{"formula": "tetragonal Hg4SiO4", "sg": "I41/a", "xc": "DFT (r2SCAN)", "volume per atom [Å^3/atom]": 17.8}
{"formula": "monoclinic NaMgBO3", "sg": "C2/m", "xc": "r2SCAN+rVV10", "volume per atom [Å^3/atom]": 12.6, "observed": "NaMgBO3 (C2/c): volume 10.02 Å³/atom (295 K, diffraction)"}
{"formula": "cubic Fe2CoGa", "sg": "F-43m", "xc": "DFT (r2SCAN)", "computed Eg [eV]": 0.00}
{"formula": "monoclinic Rb2Zn2TeS4", "sg": "C2/m", "xc": "r2SCAN+rVV10", "density ρ [g/cm³]": 3.82, "E_coh [eV atom⁻¹]": 3.11}